First-principles data

* Ag14MnAu [P-1]: r²SCAN ρ 10.63 g/cm3, average distance from each atom to its closest neighbor 2.877 Å, lattice constant a 5.026 Å, cell parameter along the b axis 5.771 Å, lattice constant c 10.47 Å, mean nearest-neighbour (NN) distance of gold for a coordination number of 12 2.896 Å
* Sr₈RhAu₂ [C2/m]: r²SCAN lattice constant a 13.37 Å, cell parameter along the b axis 9.648 Å, lattice constant c 7.389 Å, ρ 4.383 g/cm3, average distance from each atom to its closest neighbor 3.012 Å, conventional-cell β 107.8 degrees
* Ti₄SnTe₈ [F4̄3m]: SevenNet-l3i5 (machine-learned potential) ΔH_f -0.63 eV atom⁻¹
* ordered Hf₀.₂₅Ti₀.₇₅O₂ [Cm]: r²SCAN lattice constant a 10.55 Å, cell parameter along the b axis 3.844 Å, lattice constant c 7.650 Å
* In₂BiSe₃S [C2/m]: r²SCAN (remark: doubtful: the cell and its end members may not have kept one structure) alloy formation enthalpy from the Imma parent compounds In₂BiS₄ and In₂BiSe₄ 4.810 meV per atom
* MnW3B8 [Pm]: r²SCAN ρ 10.66 g/cm3, average distance from each atom to its closest neighbor 1.909 Å, lattice constant a 5.182 Å, cell parameter along the b axis 2.991 Å, lattice constant c 7.182 Å, conventional-cell β 104.2 degrees
* Ca₅Pd₂Ge [Fmmm], substitutional copper on the palladium site (Cu_Pd), 1 in 8: r²SCAN lattice constant a 10.92 Å, cell parameter along the b axis 10.88 Å, lattice constant c 14.32 Å, doped-site bond distance d_avg, averaged over the 9 nearest neighbours 3.019 Å, change in cell volume per atom 0.137 %
* Ti₆C₂O [P4₂/mnm]: HSE calculated bandgap 0.00 eV
* cubic SrTiO₃, substitutional barium on the strontium site (Ba_Sr), 1 in 8: r²SCAN calculated width of the largest electronic gap close to E_F 2.248 eV, calculated energy gap between occupied and unoccupied states 2.248 eV; vs observed: undoped SrTiO3 (Pm-3m): band gap 3.1 eV (powder, diffuse reflectance)
* Y₂C [P3̄m1], (112̄0) face, 8.9 Å film: r2SCAN+SOC vacuum work function 2.89 eV; vs observed: Y2C (R-3m): work function 2.9 eV (polycrystal, photoelectron spectroscopy)
* Gd₂O₃, thin film exposing the (0001) face, about 12 Å thick, with Se for the outermost O: GGA-PBEsol ionisation energy 6.27 eV
* Ta₃Ti₃WCo₅ [Imm2]: GGA-PBEsol mean atomic volume 13.8 Å³/atom
* tetradymite-type Bi₂Se₂Te, substitutional carbon on the selenium site (C_Se), 1 in 14: r2SCAN+D3(BJ) (remark: doubtful: the moment doesn't fit the electron count, so bands are partly filled on this k-mesh) M_tot per cell 1.768 μB, maximum atom-resolved spin moment 0.724 μB
* pyrochlore La₂Zr₂O₇, substitutional titanium on the lanthanum site (Ti_La), 1 in 8: GGA-PBEsol (remark: doubtful) calculated width of the largest electronic gap close to E_F 3.239 eV
* ordered Sc₀.₈Ga₀.₂N [Immm], (010) face, 8.9 Å film: HSE (remark: doubtful: it includes the strain energy of another functional's geometry) specific surface energy 1.16 J/m²
* ScAlN2 [P3m1], (11-20) surface, 8.3 Å film: HSE12 calculated bandgap 3.61 eV
* Ca₄GaSb [P4/mmm], neutral antimony monovacancy (V_Sb), 24-atom cell: HSE near-Fermi-level density of states (DOS, window half-width ≈ 0.4 eV) 0.283 states/eV per atom
* Ca₃Zn₂Si₄ [C2/m], (001) face, 16.2 Å film: HISS vacuum work function 4.32 eV
* Ca₃ZnIn₄N₄ [I4mm]: PET-OMAD-S (machine-learned potential) mean atomic volume 17.3 Å³/atom
* Nb₃WSe₈ [Cm], free-standing 2D crystal, 1 layer: vdW-DF2 calculated bandgap 0.00 eV
* TaPtAl [F-43m], (110) surface, 10.6 Å film: WC (remark: doubtful) vacuum work function 4.08 eV
* Cs₆Fe₂O₅ [Cm]: GW (G0W0 from r2SCAN) calculated width of the largest electronic gap close to E_F 2.422 eV, calculated energy gap between occupied and unoccupied states 2.422 eV
* ordered AlP₀.₂₅As₀.₂₅Sb₀.₅ [P3m1]: HISS electron band mass 0.23 m_e
* Ti₂WNi [Fm3̄m], substitutional zirconium on the titanium site (Zr_Ti), 1 in 16: r2SCAN+SOC near-Fermi-level density of states (DOS, window half-width ≈ 0.4 eV) 0.644 states/eV per atom
* ordered Mg₀.₂₅Zn₀.₇₅WO₄ [P2], neutral zinc-on-tungsten antisite (Zn_W) (site 1 of 3), 24-atom cell: M08-HX calculated energy gap between occupied and unoccupied states 3.430 eV, M_tot per cell 4 μB, maximum atom-resolved spin moment 0.762 μB
* MgPtPdAg [Pmmm], neutral Pd-on-Pt antisite, 32-atom cell: r2SCAN+D3(BJ) near-Fermi-level density of states (DOS, window half-width ≈ 0.4 eV) 0.351 states/eV per atom
* Hf2TiGa2 [P4/mbm]: MS1 near-Fermi-level density of states (DOS, window half-width ≈ 0.4 eV) 0.650 states/eV per atom, DOS spin polarization near E_F 0.94 %, maximum atom-resolved spin moment 1.104 μB
* Mg₃La₄ [P2/m], neutral lanthanum monovacancy (V_La) (15-fold site), 28-atom cell, Mg-rich: GGA-PBEsol formation energy E_f 1.68 eV
* CrTi₃TaC₅ [R3m], substitutional hafnium on the titanium site (Hf_Ti) (site 3 of 3), 1 in 12: r2SCAN+rVV10 near-Fermi-level density of states (DOS, window half-width ≈ 0.4 eV) 0.283 states/eV per atom, DOS spin polarization near E_F 38.14 %, M_tot per cell 8.951 μB, maximum atom-resolved spin moment 2.170 μB
* BaCu₄As₂ [R3̄m], (101̄0) face, 6.0 Å film: GGA-PBEsol vacuum work function 3.32 eV
* SrMgAu₅ [I4̄m2], (100) face, 7.1 Å film: HSE12 (remark: doubtful) vacuum work function 4.32 eV
* PbAt₂ [P6₃mc], free-standing 2D crystal, 2 layers: mBEEF hole effective mass m_h* harmonically averaged over directions 1.225 m_e